First-principles data

Compound	Space group	Case	Functional	Remark	Result	expt.
CdI2-type SiS2	P-3m1, #164	+0.5% strain applied along the [11-20] axis	r2SCAN+D3(BJ)	-	V/N 18.2 Å3/atom	unstrained SiS2 (I-42d): volume 21.34 Å³/atom (diffraction)
Cd3 Mg4 O7	I4/mmm, #139	-	DFT-PBEsol	-	elastic modulus C13 98.87 GPa; elastic modulus C33 230.8 GPa; elastic modulus C44 68.74 GPa; νH 0.296; polycrystalline longitudinal sound velocity 6.468 km s⁻¹; vt (polycrystal) 3.480 km s⁻¹	-
Cd4SSe3	P-43m	-	DFT-r2SCAN	without LO-TO splitting	top zone-centre optical mode 255 1/cm	-
Bi1 Cs2 F6	P-3m1, #164	-	DFT-r2SCAN	doubtful: the average over energy may be far from the value at the Fermi level itself, and can even change the other way	DOS within ~0.4 eV of EF 0.305 states/eV per atom	-
Na1 O6 Pb2 Sc1	R3, #146	-	MACE-MPA-0 (machine-learned potential)	-	Hill shear modulus 47.77 GPa; Young's modulus (Voigt–Reuss–Hill average) 122.8 GPa; elastic modulus C11 171.3 GPa; elastic modulus C12 77.81 GPa; elastic modulus C13 55.26 GPa; elastic modulus C33 144.1 GPa	-
Hf2GaGe3	R-3m	-	DFT-PBEsol	-	heat of formation -0.07 eV/atom	-
Be1 Cd1 Hg1 Te3	Cm, #8	-	TM	-	V/N 29.7 Å3/atom	-
Pb5 Se3 Te2	C2/m, #12	-	r2SCAN+rVV10	-	V/N 30.9 Å3/atom	-
La3 O1 Sc1	Pm-3m, #221	-	PET-OMAD-S (machine-learned potential)	-	lowest optical phonon frequency at Γ (imaginary shown as negative) 55.31 1/cm	-
VSe2	Pbca	on the lattice of HfSe2	MACE-MPA-0 (machine-learned potential)	without LO-TO splitting	top zone-centre optical mode 202 1/cm	-
Ag1 Cu1 Se4 Sn1 Zn1	I-4, #82	-	DFT-HSE06	-	computed VBM–CBM gap 0.78 eV	Ag1 Cu1 Se4 Sn1 Zn1 (alloy, I-4): band gap 1.12 eV (film)
Ca1 Ga1 Pt2 Sr1	Imm2, #44	-1% (010) biaxial strain	DFT-HSE06	-	computed VBM–CBM gap 0.00 eV	-
AuSn2In	I-4m2	-	DFT-PBEsol	-	lowest optical phonon frequency at Γ (imaginary shown as negative) 28.51 1/cm	-
Ga3NAs2	I-4m2	+1% biaxial strain in the (001) plane	MS-PBEl	-	strain energy 1.547 meV/atom; mean in-plane normal stress in the tension-positive convention 1.058 GPa	-
Cu3 Ni2 Zn1	P6/mmm, #191	-	AM05	-	heat of formation 0.13 eV/atom	-
Sr2Zn3HgAl4	Amm2	-	DFT-PBEsol	-	DOS within ~0.4 eV of EF 0.369 states/eV per atom; Hill shear modulus 41.48 GPa; Young's modulus (Voigt–Reuss–Hill average) 101.9 GPa; highest zone-center phonon frequency of the computed cell 266.8 1/cm; E_mix (ref. SrZn2Al2 and SrHg2Al2, both I4/mmm) -4.563 meV/atom; νH 0.228	-